Calculated properties

## P2TeO8 (C2/m)
HSE06+D3 results
theoretical smallest direct gap: 3.529 eV

## BaCdAsF (P4/nmm), +1.5% strain applied along the [001] axis
DD-RSH-CAM results
theoretical smallest direct gap: 1.975 eV

## Y3TaO7 (Cmcm), +6.75% shear strain between [001] and [100]
HSE12s results
theoretical smallest direct gap: 5.276 eV

## Al₃B₂As₅ (Imm2)
HSE results
theoretical smallest direct gap: 1.520 eV

## Ti4ZrS10 (P-3m1)
HSE06+D3(BJ) results
theoretical smallest direct gap: 1.210 eV

## CuInTe2 (Pmn21)
HSE results
theoretical smallest direct gap: 0.337 eV
lab value: CuInTe2 (I-42d): band gap 0.96 eV

## ordered CuIn₀.₂₅Ga₀.₂₅Al₀.₅S₂ (Amm2), -1% strain applied along the [100] axis
GGA-PBEsol results
theoretical smallest direct gap: 0.664 eV

## C12H4F4Cl2O2 (P-1)
HSE06+D3 results
theoretical smallest direct gap: 2.699 eV
hole mass (harmonic mean over directions): 2.475 m_e

## Ag₃CuSe₂ (Ibam)
HSE results
theoretical smallest direct gap: 1.514 eV

## MgPbSSe (P6̄m2), +1.6% equibiaxial strain in (0001)
HSE06@PBE results
theoretical smallest direct gap: 1.311 eV

## Pb5ZnSe5Te (P3)
HSE results
theoretical smallest direct gap: 1.580 eV

## Hg₂SO₄ (P2/c), -0.8% strain applied along the [010] axis
HSE06@PBE results
theoretical smallest direct gap: 4.072 eV

## Ge2ZrSnO6 (P4/mmm)
WC results
theoretical smallest direct gap: 1.536 eV

## H4Hg2As2BrCl (Pmm2)
DD-r2SCANH results
theoretical smallest direct gap: 3.519 eV

## LiNbCoAl (F4̄3m), -1.6% strain applied along the [110] axis
HSE results
theoretical smallest direct gap: 1.465 eV
median energy of the optical transitions: 2.879 eV
energy relative to the unstrained cell: 2.915 meV/atom
uniaxial stress, positive in tension: -4.427 GPa

## Mg2Zn4Se5Te (Cm)
GW (G₀W₀@r2SCAN) results
theoretical smallest direct gap: 2.449 eV